* Y$_{2}$TaNbO$_{8}$ [Immm]: DFT (PBE) V/N 13.5 Å³/atom
* Cu$_{2}$HOI [Pnma]: DFT (PBEsol) (remark: doubtful) hole effective mass m$_{h}$* harmonically averaged over directions 1.100 m0
* Al$_{2}$SbBi [P4mm]: PBE+D3(BJ) D$_{calc}$ 6.004 g/cm3, mean NN distance 2.799 angstrom, unit cell dimension a 4.260 angstrom, length of lattice vector c 5.863 angstrom, average Al-site bond length (12 nearest neighbors) 3.363 angstrom
* AgCuS [Pnma]: DFT (PBEsol) formation energy per atom -0.12 eV per atom
* Cu$_{2}$InGaO$_{4}$ [P$\bar{6}$m2], uniaxially strained by +0.75% along [0001]: r²SCAN+D4 V/N 12.2 Å³/atom
* Cd$_{3}$Al$_{2}$O$_{6}$ [R3m]: DFT (PBE) formation energy per atom -1.66 eV per atom
* Ta3VS10 [P4mm]: DFT (PBE) magnetic moment 0.07 Bohr magnetons per atom
* Rb$_{2}$Zn$_{3}$GeAs$_{4}$ [C222], +1% (001) biaxial strain: MS2 (remark: doubtful) density of states within about 0.2 eV of the Fermi energy 0.096 states/eV per atom
* BiSbSe$_{3}$ [Cc]: mBJ average electron effective mass 0.48 m0
* RuNiGe$_{4}$ [R$\bar{3}$m], -1% (10$\bar{1}$0) biaxial strain: PET-OMAD-S (machine-learned potential) energy difference ΔE with respect to the unstrained lattice 1.032 meV/atom, mean in-plane stress σ$_{∥}$ (positive = tensile) -0.983 GPa
* In$_{4}$PAs$_{3}$ [P$\bar{4}$3m]: PET-OMAD-S (machine-learned potential) lowest zone-center optical phonon frequency (negative if imaginary) 51.59 cm-1
* tetrataenite (NiFe): MEAM (force field) V/N 11.5 Å³/atom; vs lab value: volume = 11.49 Å³/atom (diffraction)